## cubic FeH6Mg2 in Fm-3m, No. 225
r2SCAN results
optical transition energy (median): 7.499 eV

## HfCo4Ge3 in I4/mmm
PBEsol results
density of electronic states g(E) within roughly 0.2 eV on either side of the Fermi level: 0.530 states/eV per atom
near-EF spin polarization: 7.03 %
Voigt–Reuss–Hill shear modulus: 57.17 GPa
modulus of elasticity (Hill average): 156.1 GPa
C11: 274.5 GPa
C12: 150.4 GPa

## BaSrScTiO6 in F-43m
r2SCAN results
density of electronic states g(E) within roughly 0.2 eV on either side of the Fermi level: 0.600 states/eV per atom

## tetragonal CrMoO8Sm2 in I-4m2, No. 119, uniaxial [001] strain of +4.5%, laterally clamped
HSE06 results
remark: doubtful: the run may have ended in a false, metastable or unconverged electronic or spin state
density of electronic states g(E) within roughly 0.4 eV on either side of the Fermi level: 0.426 states/eV per atom
near-EF spin polarization: 98.90 %
maximum local spin moment: 5.480 μB

## Al7P6Sb in R3m
PBEsol results
enthalpy of formation: -0.47 eV per atom

## tetragonal AgNbPd in I4mm, No. 107
rMS-RPBEl results
mean atomic volume: 16.5 Å3/atom

## tetragonal Rh2ScTe2Yb in P-4m2, No. 115, +1% biaxial (001) strain at constant perpendicular cell length
PBEsol results
mean in-plane normal stress in the tension-positive convention: 2.351 GPa

## Pt5PbP in P4/mmm, -1.2% biaxial strain in the (110) plane
PET-OMat-S (machine-learned potential) results
mean atomic volume: 16.6 Å3/atom

## rhombohedral NiRh4 in R-3m, No. 166
r2SCAN results
density of electronic states g(E) within roughly 0.2 eV on either side of the Fermi level: 1.250 states/eV per atom
near-EF spin polarization: -13.57 %
maximum local spin moment: 0.884 μB

## orthorhombic Al2MoO8Sb in Cmmm, No. 65
r2SCAN results
remark: not the ground state
harmonic average of the effective mass of holes over crystal directions: 1.405 m_0
maximum local spin moment: 0.887 μB

## monoclinic Co3Ru7W2 in Pm, No. 6
SevenNet-0 (machine-learned potential) results
lowest zone-center optical phonon frequency (negative if imaginary): 13.53 cm-1

## orthorhombic ordered AlP0.625As0.375 in Amm2, No. 38, with the lattice vectors of Al8P5Sb3
r2SCAN results
K0: 55 GPa

## Mg2YSbO6 in R3, +1.2% shear strain between [0001] and [1-100]
HSE06 results
theoretical minimum direct energy gap: 5.564 eV
E(ε) − E(0): 0.468 meV per atom
shear stress: 1.064 GPa

## orthorhombic ordered Cd0.25Mg0.75S in Pmm2, No. 25
HSE03 results
theoretical minimum direct energy gap: 3.439 eV
optical transition energy (median): 7.627 eV

## Mn4Ir3PtSn4 in P-43m, spins tetrahedral
HSE06 results
maximum local spin moment: 4.175 μB
energy difference ΔE with respect to the FM-initialised solution: -67.51 meV per Mn atom

## hexagonal GeMnSc in P-62m, No. 189
PBEsol results
density of electronic states g(E) within roughly 0.2 eV on either side of the Fermi level: 0.515 states/eV per atom
near-EF spin polarization: -22.09 %
Voigt–Reuss–Hill shear modulus: 76.86 GPa
modulus of elasticity (Hill average): 190.5 GPa
C11: 230.2 GPa
C12: 66.35 GPa

## tetragonal LiPdTi8Zn2 in I4/mmm, No. 139
PBEsol results
density of electronic states g(E) within roughly 0.4 eV on either side of the Fermi level: 0.895 states/eV per atom
Voigt–Reuss–Hill shear modulus: 46.07 GPa
modulus of elasticity (Hill average): 122.2 GPa
C11: 166.8 GPa
C12: 77.74 GPa
C13: 107.0 GPa

## cubic Cd7Ru3 in Im-3m, No. 229
r2SCAN results
mean atomic volume: 20.6 Å3/atom

## monoclinic ordered Mg0.5Zn0.5O in Cm, No. 8, +1.6% equibiaxial strain in (001)
r2SCAN results
remark: doubtful
harmonic average of the effective mass of holes over crystal directions: 1.023 m_0

## hexagonal AlCr2N in P63/mmc, No. 194
PBEsol+DMFT results
largest long-lived d-shell local moment in the paramagnetic state: 1.804 μB
maximum instantaneous local moment of a d shell: 2.608 μB

## monoclinic C3Hf2Nb2 in C2/m, No. 12
r2SCAN results
lattice constant a: 10.80 angstrom
unit cell dimension b: 3.235 angstrom
length of lattice vector c: 5.507 angstrom
ρ: 10.26 g/cm^3
mean nearest-neighbor separation: 2.199 angstrom
conventional-cell β: 103.1 degrees

## monoclinic As5B6Sb in Cm, No. 8, +1% equibiaxial strain in (001)
SCAN+rVV10 results
CBM effective mass: 0.29 m_0

## ZrSe3 in P21/m, -0.8% uniaxial strain along [001]
v2-sregTM results
theoretical minimum direct energy gap: 0.808 eV

## hexagonal CoGa2Hf6 in P-62m, No. 189, at p = 4 GPa
LDA results
density of electronic states g(E) within roughly 0.2 eV on either side of the Fermi level: 1.049 states/eV per atom

## ordered InSe0.5S0.5, nanosheet
LDA results
theoretical minimum direct energy gap: 1.562 eV

## GaNbO4 in C2/m, +3% biaxial strain in the (001) plane
r2SCAN results
remark: doubtful
CBM effective mass: 2.08 m_0

## tetragonal Cu4Ge in P4/nbm, No. 125
PBEsol results
enthalpy of formation: 0.14 eV per atom

## NiAs-type MgTe
LDA results
mean atomic volume: 25.5 Å3/atom
expt.: MgTe (P63mc): volume 32.42 Å³/atom (diffraction)

## InGa2AlSb4 in I-4
PBEsol results
remark: doubtful: the gap is so narrow that the bands may be inverted
harmonic average of the effective mass of holes over crystal directions: 0.047 m_0

## monoclinic Ir3Mn2Mo in C2/m, No. 12
PBEsol results
remark: not the ground state
lowest zone-center optical phonon frequency (negative if imaginary): 100.7 cm-1

## cubic Ba4Pt in Pm-3m, No. 221, +1.5% equibiaxial strain in (001)
r²SCAN+rVV10 results
mean atomic volume: 51.6 Å3/atom

## hexagonal FeZn3Zr2 in P63/mmc, No. 194
MACE-MPA-0 (machine-learned potential) results
lowest zone-center optical phonon frequency (negative if imaginary): 91.90 cm-1